Computed values

According to DFT (PBEsol), monoclinic BiLaO$_4$ (C2/c) has a volume of 14.7 Å³/atom.
According to DFT-LDA, orthorhombic Ga2Se3 (Imm2) has a volume of 23.6 Å³/atom. In experiments on Ga2Se3 (Cc), the volume is 24.56 Å³/atom (diffraction).
At the PET-OMAD-S (machine-learned potential) level, rhombohedral Hg$_3$MgTe$_5$Zn (R3m) shows a volume of 33.0 Å³/atom.
At the DFT (PBEsol) level, Co2VSi2 (I4/mmm) shows a volume of 12.0 Å³/atom.